Simulation summary

CdZnSe2 (R3m) by DFT-PBEsol (remark: without LO-TO splitting) → highest-frequency Γ mode without LO–TO splitting 211 1/cm
KP2Sb (Fd-3m, cubic) by SevenNet-l3i5 (machine-learned potential) → bulk modulus K 117 GPa
GaGd (Cmcm, orthorhombic), (001) biaxial strain, ε = -0.5% by PET-OMat-S (machine-learned potential) → energy relative to the unstrained structure 0.429 meV/atom, average in-plane stress (σ_xx + σ_yy)/2 (tensile > 0) -0.546 GPa
NaYIr5Ag5 (Cmm2), at 6 GPa by MACE-MPA-0 (machine-learned potential) → volume 18.3 Å^3/atom
S8VWZr2, ultrathin sheet by DFT (LDA) (remark: not the ground state) → vacuum work function 5.71 eV
BaCaSn2O6 (P4/mmm) by SevenNet-l3i5 (machine-learned potential) → bulk modulus K 143 GPa
AsGa3N2Sb2 (Cm, monoclinic) by MACE-MPA-0 (machine-learned potential) → shear modulus (VRH average) 10.04 GPa, Hill-averaged Young's modulus 27.60 GPa, ν_H 0.375, polycrystalline longitudinal sound velocity 2.942 km/s, shear sound speed (polycrystalline) 1.316 km/s, Debye temperature (elastic) 163.1 K
nickeline (nickel arsenide) (P63/mmc, hexagonal) by PET-OMat-S (machine-learned potential) (remark: without LO-TO splitting) → highest-frequency Γ mode without LO–TO splitting 272 1/cm
titanium dioxide(B) (C2/m, monoclinic) by DFT (LDA) → volume 11.5 Å^3/atom; vs experiment: TiO2 (P42/mnm): volume 10.39 Å³/atom (diffraction)
AlN2Y (I41/amd, tetragonal), under 9 GPa by DFT-PBE → volume 11.5 Å^3/atom
GeTi (P63/mmc, hexagonal), starting from the wurtzite structure by DFT (LDA) → ΔE_f -0.17 eV/atom
AlO6ScY2 (P-6m2, hexagonal), using the ScIn2AlO6 cell parameters by DFT-PBE → average nearest-neighbor distance 2.007 angstrom, mean bond length between the Y site and its 6 nearest neighbours 2.246 angstrom
Al3AsNP (P3m1, trigonal) by vdW-DF-cx → ΔE_f -0.57 eV/atom
CGeSi2 (R3m, rhombohedral) by DFT-PBEsol → calculated band gap E_g 0.00 eV
Ga2In2P3Sb (Cmm2, orthorhombic), Ima2 site ordering by PET-OMat-S+D3(BJ) (machine-learned potential) → ΔE_f -0.17 eV/atom
Co6TaTi (P-6m2, hexagonal) by PW91 → ΔE_f -0.24 eV/atom
BaO2STi (Pm, monoclinic), -2.4% strain applied along the [010] axis by hybrid DFT (HSE06) → calculated E_g (direct) 2.777 eV
Ge2Si3 (Imm2, orthorhombic) by DFT-PBEsol → ΔE_f 0.01 eV/atom
perovskite cesium cadmium fluoride, (001) in-plane biaxial strain of +2%, no out-of-plane cell relaxation by DFT-PBEsol → calculated band gap E_g 3.06 eV
Bi3Se4 (R-3m, rhombohedral), +1.6% [11-20] uniaxial strain, lateral dimensions fixed by GFN1-xTB (tight binding) → energy relative to the unstrained structure 0.807 meV/atom, uniaxial stress (tension positive) 0.854 GPa
Al2NP (P-6m2, hexagonal) by PBE+D3(BJ) → volume 19.2 Å^3/atom
emplectite BiCuS2, -1.5% strain applied along the [100] axis by DFT-PBE → directionally averaged hole effective mass (harmonic mean) 2.752 m_e, energy relative to the unstrained structure 1.131 meV/atom, uniaxial stress (tension positive) -0.995 GPa
InN3Sc2 (P-3m1, trigonal) by DFT-PBEsol → ΔE_f -1.32 eV/atom
Au2CoSn (C2/m, monoclinic), under 0.5 GPa by PW91 → net magnetization 0.44 Bohr magnetons per atom
Ba2HfO6Zr (Fm-3m, cubic), (001) biaxial strain, ε = -1% by SevenNet-l3i5 (machine-learned potential) → energy relative to the unstrained structure 3.255 meV/atom, average in-plane stress (σ_xx + σ_yy)/2 (tensile > 0) -3.524 GPa
InN6Sc5 (Cmmm, orthorhombic), (100) biaxial strain, ε = -0.75% by PET-OMAD-S (machine-learned potential) → volume 11.3 Å^3/atom
CoFeMnNi (P2/m, monoclinic), (001) biaxial strain, ε = -1.5% by DFT-PBE → net magnetization 1.16 Bohr magnetons per atom; vs experiment: unstrained CoFeMnNi (fcc, Fm-3m): saturation moment per atom 0.19 μB (as-cast, not at 0 K)
CoCuLi4O4 (P2/m, monoclinic), (001) biaxial strain, ε = +0.5% by DFT-PBE → largest on-site spin moment 0.985 Bohr magnetons, energy relative to the unstrained structure 0.232 meV/atom, average in-plane stress (σ_xx + σ_yy)/2 (tensile > 0) 1.119 GPa
Hg2Te3Zn (C2, monoclinic), (001) biaxial strain, ε = -1% by GLLB-SC → calculated E_g (direct) 1.329 eV
Fe8Hf3Nb (P3m1, trigonal), -0.8% strain applied along the [0001] axis by DFT-PBE → volume 13.8 Å^3/atom
HgS3TeZn3 (Cm, monoclinic) by DFT-PBEsol → ΔE_f -0.51 eV/atom
ZrTe (P-6m2), +1.5% biaxial strain in the (0001) plane by DFT (LDA) (remark: doubtful) → DOS within ~0.2 eV of E_F 0.169 states/eV per atom